Simulation summary

formula	symmetry	system	experimental value	method	remark	mean atomic volume [A^3/atom]
rhombohedral Pb7SSe4Te2	R-3m, no. 166	+1.6% uniaxial strain parallel to [11-20]	-	PBEsol	-	30
cubic aluminum nitride	Fm-3m, no. 225	-	AlN (P63mc): volume 10.43 Å³/atom (diffraction)	PET-MAD-S 1.6 (machine-learned potential)	-	8
tetragonal Y2CoNi4Si3	P-4m2, no. 115	+2% uniaxial strain parallel to [100]	-	r²SCAN	-	15
ScTaN2O	Fmmm	-	-	MACE-MPA-0 (machine-learned potential)	-	12
SrScAg2Ga2	P-3m1	+0.75% uniaxial strain along [0001]	-	r²SCAN-L	-	22
triclinic Cu2InAlS2Se2	P1, no. 1	-	-	PBEsol	-	21
tetragonal SrFeAlSe4	P4/nbm, no. 125	1 GPa	-	WC	-	25
C40 chromium disilicide	P6222, no. 180	+1% uniaxial strain parallel to [11-20]	unstrained CrSi2 (P6422): volume 12.02 Å³/atom (diffraction)	HSE06	-	11
AgZnBi	C2/m	+2.4% biaxial strain in the (010) plane	-	PBEsol	-	22
orthorhombic Cu2PbSnSeTe3	Ama2, no. 40	-	-	r²SCAN	-	31
monoclinic Ge5SiC4	Cm, no. 8	-	-	PET-MAD-S 1.6 (machine-learned potential)	-	14
rhombohedral Sn5STe4	R-3m, no. 166	-	-	PBEsol	-	29
TaVNi8	Pmmm	-	-	SevenNet-l3i5 (machine-learned potential)	-	12
tetragonal Ti2Nb3Cu5	P4/mmm, no. 123	-	-	HSE06	-	15
rhombohedral Mn2NiMoO6	R3, no. 146	8 GPa	-	PBEsol	doubtful: it relaxed to a cell whose proportions differ from the given one's by over 8%	9
rhombohedral V4IrNi3	R-3m, no. 166	4.5 GPa	-	MACE-MPA-0 (machine-learned potential)	-	13
Ta2Ir5Co	Amm2	-0.5% biaxial strain in the (001) plane	-	PBEsol	-	14
monoclinic In2GaAs3	C2/m, no. 12	-	-	PBEsol	-	22
tetragonal CaPdBN	P4/nmm, no. 129	+1% isotropic strain within the (110) plane	-	PBEsol	-	13
BaFe2SnO6	P4/mmm	-	-	rigid-ion Morse (force field)	-	12
CrRu2MgZn	Pmmn	+0.75% biaxial strain in the (100) plane	-	HSEsol	-	14
Zr2OsCo	R-3m	+1.5% biaxial strain in the (110) plane	-	SevenNet-0 (machine-learned potential)	not the ground state	17
NiSe	Cmcm	-	NiSe (P63/mmc): volume 15.55 Å³/atom (diffraction)	PBEsol	-	15
bcc tungsten	-	-2.25% uniaxial strain parallel to [111]	unstrained W (Im-3m): volume 15.85 Å³/atom (298 K, diffraction)	r²SCAN	-	16